## MgPbS<sub>2</sub> (P3m1, No. 156)
rev-vdW-DF2 results
calculated bandgap energy: 1.10 eV

## GePt<sub>4</sub>Si (P-6m2, No. 187)
DFT (r2SCAN) results
formation energy: -0.32 eV atom⁻¹

## 2H-AlCuO<sub>2</sub> (P6<sub>3</sub>/mmc, No. 194), at 4 GPa
DFT (PBE) results
direction-averaged optical dielectric constant: 5.731
experiment: AlCuO2 (R-3m) at ambient pressure: electronic permittivity = 3.6 (single crystal, along c, refractive index from interference fringes)

## 19H-CSi, +1% biaxial strain in the (10-10) plane, other dimensions held
GFN1-xTB (tight binding) results
calculated bandgap energy: 2.25 eV
experiment: unstrained CSi (6H, P63mc): band gap = 2.86 eV (298 K, indirect)

## TaSe2 (R-3m), on the lattice of TaS2
PBE+D3(BJ) results
mean density of states in a window of roughly ±0.2 eV centred on E<sub>F</sub>: 0.484 states/eV per atom
avg. Fermi velocity v<sub>F</sub>: 6.021 10⁵ m/s

## C<sub>2</sub>Mo<sub>3</sub>N<sub>2</sub>Nb (Pm, No. 6)
DFT (LDA) results
volume: 10.1 Å³ per atom

## Hf<sub>2</sub>O<sub>9</sub>Pb<sub>3</sub>Sn (P4/mmm, No. 123)
DFT (PBEsol) results
formation energy: -2.25 eV atom⁻¹

## AlGaInP<sub>3</sub> (P3m1, No. 156), -2.25% uniaxial strain along [1-100], other dimensions held
GW (G₀W₀@PBE) results
calculated lowest direct bandgap: 1.688 eV

## Au<sub>3</sub>CuSn<sub>4</sub> (P-3m1, No. 164), +1% biaxial strain in the (0001) plane
DFT (PBE) results
unit-cell edge length a: 4.403 Å
lattice parameter c: 10.93 Å
crystallographic density D<sub>x</sub>: 10.22 g/cm3
average nearest-neighbor distance: 2.768 Å
minimum first-shell coordination distance d<sub>min</sub> of Sn: 2.817 Å
d<sub>max</sub> from Sn to its first coordination shell: 2.922 Å

## calcite-type BO<sub>3</sub>V
CHGNet 0.3.0 (machine-learned potential) results
volume: 9.4 Å³ per atom
experiment: volume = 8.64 Å³/atom (diffraction)

## TiNbCo4 (Pmma), +0.8% biaxial strain in the (010) plane
DFT (PBEsol) results
remark: doubtful
net magnetic moment μ: 0.25 μ_B/atom

## CoNi<sub>4</sub>Si<sub>10</sub> (R-3m, No. 166), at 6 GPa
DFT (PBEsol) results
unit-cell edge length a: 3.750 Å
lattice parameter c: 45.93 Å
crystallographic density D<sub>x</sub>: 5.116 g/cm3
average nearest-neighbor distance: 2.278 Å
minimum first-shell coordination distance d<sub>min</sub> of Si: 2.240 Å
d<sub>max</sub> from Si to its first coordination shell: 2.645 Å

## NNb<sub>2</sub>Si (P4/mmm, No. 123)
DFT (PBE) results
bulk modulus B: 193 GPa

## TaS2 (R-3m)
r2SCAN+rVV10 results
volume: 19.9 Å³ per atom
experiment: TaS2 (Fmm2): volume = 35.06 Å³/atom (diffraction)

## Fe<sub>2</sub>O<sub>6</sub>Rb (Fd-3m, No. 227)
DFT (PBEsol) results
volume: 12.3 Å³ per atom

## AlCa<sub>2</sub>O<sub>6</sub>Ta (P4/mmm, No. 123)
mBJ results
hole effective mass m<sub>h</sub>* harmonically averaged over directions: 1.387 m0

## AgH<sub>4</sub>O<sub>4</sub>Sb (P2/m, No. 10)
SevenNet-l3i5+D3(BJ) (machine-learned potential) results
volume: 10.5 Å³ per atom

## Co<sub>4</sub>Fe<sub>2</sub>InSb (R-3m, No. 166), +4.5% shear strain between [11-20] and [1-100]
DFT (PBE) results
average nearest-neighbor distance: 2.530 Å
minimum first-shell coordination distance d<sub>min</sub> of Fe: 2.502 Å
d<sub>max</sub> from Fe to its first coordination shell: 3.070 Å

## elpasolite Cs2NaScBr6 (Fm-3m)
hybrid DFT (HSE06) results
calculated lowest direct bandgap: 4.624 eV

## Al<sub>2</sub>O<sub>6</sub>SrZr (P4/mmm, No. 123)
rigid-ion Morse (force field) results
Voigt–Reuss–Hill shear modulus: 86.71 GPa
E<sub>VRH</sub>: 228.2 GPa
C11: 263.4 GPa
C12: 212.3 GPa
C13: 142.0 GPa
C33: 336.2 GPa

## Sc4GaAl3N8 (Pm), +1% uniaxial strain along [100]
PET-OMAD-S (machine-learned potential) results
energy relative to the unstrained structure: 1.194 meV per atom
axial stress under uniaxial loading (tensile positive): 3.851 GPa

## GeO<sub>6</sub>Te<sub>2</sub> (P2<sub>1</sub>/c, No. 14)
HSE06@PBE results
calculated bandgap energy: 5.46 eV

## AgAuCoO<sub>2</sub> (C2/c, No. 15)
PBE+U results
volume: 17.2 Å³ per atom

## IrMoSi (F-43m, No. 216), on the lattice of MoCoSi
DFT (r2SCAN) results
remark: doubtful
avg. Fermi velocity v<sub>F</sub>: 4.622 10⁵ m/s

## stishovite (O<sub>2</sub>Si) (P4<sub>2</sub>/mnm, No. 136)
revPBE results
calculated lowest direct bandgap: 5.064 eV
experiment: optical gap = 8.75 eV (single crystal, 290 K, optical absorption threshold)

## InGaTe2 (P-6m2)
r2SCAN+D4 results
remark: doubtful: it includes the strain energy of another functional's geometry
formation energy: -0.42 eV atom⁻¹

## AlGaO<sub>3</sub> (R3c, No. 161), +1.2% biaxial strain in the (0001) plane
DFT (r2SCAN) results
volume: 9.2 Å³ per atom

## murdochite-type MnNi<sub>6</sub>O<sub>8</sub>, -0.5% uniaxial strain along [110]
DFT (PBE) results
remark: not the ground state
calculated bandgap energy: 0.00 eV

## Pt2GeSi (Pmc21), -0.75% uniaxial strain along [010]
DFT (LDA) results
volume: 15.2 Å³ per atom

## WP (P-6m2), +3% biaxial strain in the (0001) plane
PET-OMat-S (machine-learned potential) results
energy relative to the unstrained structure: 30.09 meV per atom
⟨σ<sub>∥</sub>⟩ (tension positive): 10.42 GPa

## MoO<sub>4</sub>Sr<sub>2</sub> (I4/mmm, No. 139), on the lattice of Sr2VO4
DFT (PBE) results
mean density of states in a window of roughly ±0.2 eV centred on E<sub>F</sub>: 0.305 states/eV per atom

## GeMo2SnTe6 (R3)
PBE+D2 results
mean density of states in a window of roughly ±0.2 eV centred on E<sub>F</sub>: 0.434 states/eV per atom
degree of spin polarisation around E<sub>F</sub>: 73.28 %
maximum site-projected spin moment: 1.777 μ_B